Task: estimate the r2SCAN+rVV10 result for O₅STe (space group P2₁, No. 4).
Answer: volume 13.7 Å^3/atom

Q: What does r²SCAN give for AcCdInO₄ (space group P2₁/c, No. 14)?
A: The ρ is 8.34 g/cm³, the E_hull (compound itself excluded from the hull) is 92 meV per atom and the atomization energy per atom is 4.88 eV/atom.

Q: What does r²SCAN give for LaPb₂Pd₃ (space group P6/mmm, No. 191)?
A: The calculated bandgap is 0.00 eV.

Q: What does HSE06 give for zabuyelite (Li2CO3) (space group C2/c)?
A: The calculated direct band gap is 7.65 eV and the ρ is 2.05 g/cm³.
Measurements on Li2CO3 (C2/c) find an optical gap of 7.5 eV (roughly, between 7.1 and 7.6 eV by the onset's assumed shape, at 295 K, by reflection electron energy loss spectroscopy) and a density of 2.11 g/cm³ (273 K).

Q: What does r²SCAN give for BiPd (space group Pm3̄m, No. 221)?
A: The ρ is 12.38 g/cm³, the E_hull (compound itself excluded from the hull) is 130 meV per atom, the atomization energy per atom is 3.36 eV/atom and the density of states at the Fermi energy is 0.40 per eV per atom.
When BiPd (sobolevskite, P63/mmc) is measured, the density is 11.88 g/cm³ (X-ray density).

Task: estimate the r²SCAN result for Cl₁₀Ni₃Rb₄ (space group I4/mmm, No. 139).
Answer: ρ 3.48 g/cm³, E_hull (compound itself excluded from the hull) 35 meV per atom and atomization energy per atom 3.38 eV/atom

Task: estimate the HSE06 result for tripotassium arsenide (space group P6₃/mmc, No. 194).
Answer: calculated bandgap 0.70 eV

Q: What does r²SCAN give for Co₈Fe₄Ti₃ (space group Pm3̄m, No. 221)?
A: The calculated bandgap is 0.00 eV.

Q: What does r²SCAN give for Ca₂Pd₆Zn₁₁ (space group R3̄m, No. 166)?
A: The heat of formation is -0.46 eV/atom.

Q: What does r2SCAN+U give for Cs2CoO3 (space group P-6m2)?
A: The volume is 30.1 Å^3/atom.

Q: What does r2SCAN with independent particles and HSE06's gap, where absorption reaches 1 per μm give for CsKP₃ (space group Fmmm, No. 69) (gap: HSE06, wavelength: 589, thickness: 500) (remark: by direct transitions alone, 0.47 eV above the indirect gap)?
A: The photon energy at which the absorption coefficient reaches 1 μm⁻¹ is 1.95 eV.

Task: estimate the r²SCAN result for perovskite caesium calcium fluoride.
Answer: modulus of rigidity (G) 31 GPa and E-modulus 78 GPa
As measured, it has a shear modulus of 30.6 GPa (Voigt average of measured elastic constants).

Task: estimate the r2SCAN+U result for CsF₆PdV (space group Imma, No. 74).
Answer: magnetic moment 0.00 Bohr magnetons per atom

Q: What does r2SCAN+U give for Li2FeBO4 (space group I212121)?
A: The maximum magnetic moment on an individual atom is 3.75 μ_B, the saturation magnetization is 0.00 T and the FM stabilisation energy against the most favourable competing order is -21 meV per magnetic atom.

Q: What does PBE give for CaSn(BO3)2 (space group R-3)?
A: The volume is 11.4 Å^3/atom.
In the lab, it shows a volume of 10.96 Å³/atom (diffraction).

Task: estimate the HSE06 result for indium(I) tetrafluoroborate (space group I4̄2m, No. 121).
Answer: calculated direct band gap 5.49 eV

Task: estimate the r2SCAN+rVV10 result for rock-salt CaTe (space group Fm-3m).
Answer: magnetic moment 0.00 Bohr magnetons per atom

Q: What does r2SCAN+U give for FeGaO₅Sr₂ (space group Ima2, No. 46) (element: O)?
A: The average binding energy Eb of O in the voids of the host lattice is -0.11 eV/atom, the volumetric strain ΔV/V0 due to filling with O is 7.1 %, the oxygen atoms accommodated per host formula unit is 1 and the energy above competing phases after full O insertion is 52 meV per atom.

Q: What does r2SCAN+rVV10 give for AsHgK (space group P6₃/mmc, No. 194)?
A: The modulus of rigidity (G) is 20 GPa and the E-modulus is 49 GPa.

Q: What does PBE give for chromium diselenide (space group I4̄2d, No. 122)?
A: The maximum magnetic moment on an individual atom is 2.13 μ_B, the saturation magnetization is 0.28 T, the absolute spin polarisation at the Fermi level is 100 % and the FM stabilisation energy against the most favourable competing order is 89 meV per magnetic atom.

Task: estimate the r²SCAN result for Tl2CO3 (space group Cm).
Answer: calculated bandgap 3.13 eV

Q: What does r²SCAN give for CrSe₃Sm (space group Pnma, No. 62) (remark: 4f levels left out)?
A: The calculated direct band gap is 0.38 eV.

Task: estimate the DD-r2SCANH with spin-orbit coupling result for Sr2LuNbO6 (space group P21/c).
Answer: calculated bandgap 5.73 eV

Task: estimate the r²SCAN result for NiAl(BO3)(CO3) (space group R-3).
Answer: ρ 3.97 g/cm³, E_hull (compound itself excluded from the hull) 45 meV per atom and atomization energy per atom 6.05 eV/atom

Q: What does r²SCAN give for Bi₂CaF₈ (space group I4/mmm, No. 139)?
A: The magnetic moment is 0.00 Bohr magnetons per atom.

Q: What does r²SCAN give for Hf3ZrO8 (space group P1)?
A: The volume is 11.2 Å^3/atom.

Task: estimate the r2SCANh result for Ba₃O₆Po (space group P2₁/c, No. 14).
Answer: volume 17.9 Å^3/atom

Task: estimate the r²SCAN result for BaCuP₇ (space group P2₁, No. 4).
Answer: ρ 3.04 g/cm³, E_hull (compound itself excluded from the hull) 102 meV per atom and atomization energy per atom 3.65 eV/atom

Task: estimate the r²SCAN result for GdK₂O₄Tl (space group R3̄m, No. 166).
Answer: magnetic moment 0.00 Bohr magnetons per atom

Q: What does G₀W₀@r2SCAN give for thallous iodide (space group Cmcm, No. 63) (start: r²SCAN)?
A: The smallest direct energy gap from single-shot GW with r²SCAN orbitals and eigenvalues is 3.25 eV and the offset of the smallest direct gap above the band gap in G0W0 starting from r2SCAN is 0.00 eV.
In experiments on it, the band gap is 2.79 eV.

Task: estimate the r2SCAN+U result for lithium pentaferrite (space group Imma, No. 74).
Answer: ρ 4.70 g/cm³ and E_hull (compound itself excluded from the hull) 32 meV per atom
When LiFe5O8 (inverse spinel, P4332) is measured, the density is 4.752 g/cm³.

Task: estimate the r²SCAN result for LaMg₄Si₄Y (space group P4/mmm, No. 123) (no spin).
Answer: K0 72 GPa